Simulation summary

Measurements on Pd (Fm-3m) find a C44 of 70.77 GPa (single crystal, 220 K), a Poisson's ratio of 0.394 (fcc), a longitudinal speed of sound of 4.68 km/s, a transverse speed of sound of 1932 m/s (polycrystal, 293 K) and a Debye temperature of 273 K.
Q: What does LAK give for fcc Pd?
A: The elastic constant C44 is 47.16 GPa, the Poisson's ratio (Hill average) is 0.409, the longitudinal speed of sound in a polycrystal is 3.903 km/s, the transverse speed of sound in a polycrystal is 1.532 km/s and the elastic Debye temperature is 203.8 K.

Q: What does PBE give for FeCrO3 [R3c] (+2% biaxial strain in the (0001) plane) (remark: doubtful)?
A: The energy relative to the unstrained cell is 7.832 meV/atom.

Task: estimate the PBE result for CuCaOS [Pmmm] (at 4.5 GPa).
Answer: lattice constant a 3.559 Å, lattice constant b 4.065 Å, lattice constant c 4.373 Å, density 3.982 g/cm³, mean distance to the nearest neighbour 2.238 Å and shortest distance from Cu to its first shell of neighbours 2.032 Å

Task: estimate the PBEsol result for CSi5N8 [F-43m].
Answer: volume 7.7 Å³/atom

Task: estimate the SevenNet-l3i5 (machine-learned potential) result for RuTaCN [R3m].
Answer: formation energy -0.18 eV/atom

Q: What does PBEsol give for NiFeBi2O6 [R3]?
A: The volume is 11.3 Å³/atom.

Q: What does PET-OMat-S (machine-learned potential) give for HgPbS2 [R3m]?
A: The formation energy is -0.23 eV/atom.

Q: What does WC give for LiNbS3 [R-3] (+0.75% uniaxial strain along [1-100])?
A: The hole mass (harmonic mean over directions) is 0.827 m_e.

Q: What does PBEsol give for Hf2CN [R-3m] (-2% biaxial strain in the (0001) plane)?
A: The computed band gap is 0.00 eV.

Task: estimate the MACE-MPA-0 (machine-learned potential) result for MnLiS2 [C2/m] (remark: not the ground state; doubtful).
Answer: shear modulus (Hill average) 28.20 GPa, Young's modulus (Hill average) 68.93 GPa, highest zone-centre vibration of the computed cell 312.8 cm⁻¹, Poisson's ratio (Hill average) 0.222, longitudinal speed of sound in a polycrystal 4.870 km/s and transverse speed of sound in a polycrystal 2.911 km/s

Q: What does PBE give for Mo3Nb3Ti2 [Pmm2] (+2.4% biaxial strain in the (010) plane, other dimensions held)?
A: The density of states within about 0.2 eV of the Fermi level is 1.375 states/eV per atom, the energy relative to the unstrained cell is 20.91 meV/atom and the mean in-plane stress, positive in tension is 8.395 GPa.

Task: estimate the PBE0@PBE result for Ga2YLaO6 [P4/mmm] (at 6 GPa).
Answer: computed smallest direct gap 6.065 eV

Q: What does PBE give for Cr2BaSb2S [P4/mmm]?
A: The density of states within about 0.2 eV of the Fermi level is 0.379 states/eV per atom, the spin polarisation near the Fermi level is 49.79 % and the largest spin moment on one atom is 3.305 μB.

Task: estimate the PBEsol result for ordered PtPdGe0.5Si0.5 [Cm] (-2.4% uniaxial strain along [010]).
Answer: density of states within about 0.4 eV of the Fermi level 0.303 states/eV per atom, energy relative to the unstrained cell 2.922 meV/atom and uniaxial stress, positive in tension -2.525 GPa

Task: estimate the SCAN result for OsS2 [Pnnm] (on the lattice of MnS2).
Answer: computed smallest direct gap 1.043 eV

Task: estimate the HSE06@PBE result for AlBP2 [P3m1] (+2% biaxial strain in the (0001) plane).
Answer: computed smallest direct gap 1.585 eV

Task: estimate the PBEsol result for PbGe4Se5 [I4/mmm].
Answer: computed band gap 0.00 eV

Task: estimate the PET-OMAD-S (machine-learned potential) result for ordered Cs0.6Rb0.4Br0.4I0.6 [I4/mmm] (+0.8% uniaxial strain along [001]).
Answer: volume 49.6 Å³/atom

Task: estimate the LDA result for InSe [P63mc] (remark: doubtful: it includes the strain energy of another functional's geometry).
Answer: energy relative to the I4/mcm structure 135.8 meV/atom

Task: estimate the PBE+D3(BJ) result for InLi [Pm-3m] (remark: without LO-TO splitting).
Answer: highest zone-center phonon frequency 313 cm-1

Q: What does PBEsol give for a free-standing 2D crystal of ordered In0.5Ga0.5Se (+1.6% uniaxial strain along a shortest lattice vector) (remark: doubtful)?
A: The electron affinity is 4.60 eV.

Q: What does PET-MAD-S 1.6+D3(BJ) (machine-learned potential) give for beta-GaSe [P63/mmc] (-0.75% biaxial strain in the (0001) plane)?
A: The energy relative to the unstrained cell is 1.063 meV/atom and the mean in-plane stress, positive in tension is -0.948 GPa.

Task: estimate the PBE result for a free-standing 2D crystal of Ge4NH4I (remark: doubtful).
Answer: electron affinity 3.19 eV

Q: What does PBE give for SnZrBa2O6 [P4/mmm]?
A: The volume is 14.9 Å³/atom.

Task: estimate the r2SCAN result for ordered Ge0.5Si2.5N4 [I-4] (+4.5% biaxial strain in the (100) plane, other dimensions held).
Answer: static dielectric constant 9.7

Task: estimate the PET-OMat-S (machine-learned potential) result for CoNi3Si8 [Pmmm].
Answer: volume 13.1 Å³/atom

Task: estimate the PBE result for HfSiC2 [P63mc] (remark: doubtful).
Answer: mean electronic relative permittivity 12.21 and long-wavelength refractive index (mean over directions) 3.495

Task: estimate the PBEsol result for HfSrO3 [P4/mbm].
Answer: energy relative to the Pm-3m structure -24.71 meV/atom

Task: estimate the PBEsol result for Zr2HfSiO8 [I-4] (on the lattice of HfZr2TiO8).
Answer: mean distance to the nearest neighbour 1.896 Å and mean distance from the Si site to its 4 nearest neighbours 1.681 Å

In the lab, ZnTe (F-43m) shows a volume of 28.22 Å³/atom (diffraction).
Q: What does PET-MAD-S 1.6 (machine-learned potential) give for ZnTe [F-43m]?
A: The volume is 28.5 Å³/atom.

Q: What does PBE+U give for Al9Ni3Gd [R32]?
A: The largest spin moment on one atom is 6.930 μB.

Task: estimate the Stillinger-Weber (force field) result for ordered Cd0.75Zn0.25S [P-43m] (at 4.5 GPa).
Answer: volume 22.1 Å³/atom